Computed values

Calculations on NaAlAsH (space group No. 186) with CAM-B3LYP (remark: without LO-TO splitting) yield a highest zone-center phonon frequency of 1707 cm-1. Calculations on In2O3 (space group No. 12) (uniaxially strained by +3% along [100]) with r2SCAN (remark: without LO-TO splitting) yield a highest zone-center phonon frequency of 633 cm-1. Experimentally, unstrained In2O3 (cubic bixbyite, Ia-3) has a highest zone-centre phonon of 636.2 cm⁻¹ (single crystal, 10 K, Raman spectroscopy). With PBEsol, we obtain for In5Al2As4P3 (space group No. 160) (remark: without LO-TO splitting) a highest zone-center phonon frequency of 427 cm-1. With PBEsol, we obtain for TaAu2 (space group No. 139) (remark: without LO-TO splitting) a highest zone-center phonon frequency of 151 cm-1. With PET-OMat-S (machine-learned potential), we obtain for K2Li2SnSe4 (space group No. 12) (remark: without LO-TO splitting) a highest zone-center phonon frequency of 407 cm-1. With HSE12s, we obtain for LiMoOsIn (space group F-43m) (remark: without LO-TO splitting) a highest zone-center phonon frequency of 431 cm-1. With r2SCAN, we obtain for NiAs-type MgTe (+0.5% (0001) biaxial strain) (remark: without LO-TO splitting) a highest zone-center phonon frequency of 307 cm-1. With PET-OMat-S (machine-learned potential), we obtain for AgMnO2 (space group No. 12) (-2% (100) biaxial strain) (remark: not the ground state; without LO-TO splitting) a highest zone-center phonon frequency of 607 cm-1. With AM05, we obtain for Sc2RuPt (space group No. 123) (remark: without LO-TO splitting) a highest zone-center phonon frequency of 336 cm-1. Calculations on ordered Sn0.75Si0.25O2 (space group No. 12) with r2SCAN (remark: without LO-TO splitting) yield a highest zone-center phonon frequency of 806 cm-1. With PBEsol, we obtain for CdIn4P4Se (space group No. 160) (remark: without LO-TO splitting) a highest zone-center phonon frequency of 323 cm-1. Calculations on Lu3C2 (space group No. 164) with HSE06 (remark: without LO-TO splitting) yield a highest zone-center phonon frequency of 568 cm-1. Calculations on PbCl4 (space group No. 15) (at p = 3 GPa) with rev-vdW-DF2 (remark: without LO-TO splitting) yield a highest zone-center phonon frequency of 318 cm-1. Calculations on Ba2ZnH6 (space group P-3m1) with r2SCAN (remark: without LO-TO splitting) yield a highest zone-center phonon frequency of 1226 cm-1. Calculations on InGa3Al2P6 (space group No. 8) with PET-OMAD-S (machine-learned potential) (remark: without LO-TO splitting) yield a highest zone-center phonon frequency of 432 cm-1. With r2SCAN, we obtain for ordered Sc0.25In0.25Ga0.5N (space group No. 156) (at p = 3 GPa) (remark: without LO-TO splitting) a highest zone-center phonon frequency of 709 cm-1. Calculations on C11b Cr2Al (+0.8% (110) biaxial strain) with HSE06 (remark: without LO-TO splitting) yield a highest zone-center phonon frequency of 434 cm-1. Calculations on MgVAsO2F8 (space group No. 8) with HSE06+D3(BJ) (remark: without LO-TO splitting) yield a highest zone-center phonon frequency of 1182 cm-1. Calculations on FeGa3 (space group No. 136) with MACE-MPA-0 (machine-learned potential) (remark: without LO-TO splitting) yield a highest zone-center phonon frequency of 321 cm-1. Experimentally, it has a highest zone-centre phonon of 331.8 cm⁻¹ (tetragonal, single crystal, 100 K, polarised micro-Raman). With PBEsol, we obtain for In3B2NAs4 (space group No. 160) (remark: without LO-TO splitting) a highest zone-center phonon frequency of 610 cm-1. With r2SCAN, we obtain for TiRuFeGe (space group No. 216) (uniaxial [001] strain of +3%, laterally clamped) (remark: without LO-TO splitting) a highest zone-center phonon frequency of 266 cm-1. Calculations on Pb2Ge3C (space group Cm) with LDA (remark: without LO-TO splitting) yield a highest zone-center phonon frequency of 618 cm-1. Calculations on ordered PbHg2Se1.5S1.5 (space group No. 1) (+3% (001) biaxial strain) with r2SCAN (remark: without LO-TO splitting) yield a highest zone-center phonon frequency of 263 cm-1. Calculations on ordered Sc0.25In0.25Al0.5N (space group No. 115) with r2SCAN (remark: without LO-TO splitting) yield a highest zone-center phonon frequency of 757 cm-1. With r2SCAN, we obtain for SrFeCoSi2 (space group No. 119) (+2.25% (001) biaxial strain) (remark: without LO-TO splitting) a highest zone-center phonon frequency of 397 cm-1. Calculations on Al2NP (space group No. 31) with PBEsol (remark: without LO-TO splitting) yield a highest zone-center phonon frequency of 621 cm-1. With r2SCAN, we obtain for BaMg2Sb2 (space group I4/mmm) (remark: without LO-TO splitting) a highest zone-center phonon frequency of 269 cm-1. With MEAM (force field), we obtain for Mn4Co3Ni (space group P4/mmm) (remark: without LO-TO splitting) a highest zone-center phonon frequency of 283 cm-1. Calculations on Zn2Al2O5 (space group No. 46) with PBEsol (remark: without LO-TO splitting) yield a highest zone-center phonon frequency of 797 cm-1. Calculations on CaB2HfO6 (space group No. 167) with PBEsol (remark: without LO-TO splitting) yield a highest zone-center phonon frequency of 1238 cm-1. With HSE06+D3(BJ), we obtain for ZrSHCl (space group No. 160) (uniaxially strained by -1.2% along [1-100]) (remark: without LO-TO splitting) a highest zone-center phonon frequency of 1468 cm-1. With PBEsol, we obtain for thortveitite-type Sc2Si2O7 (at p = 3 GPa) (remark: without LO-TO splitting) a highest zone-center phonon frequency of 1151 cm-1.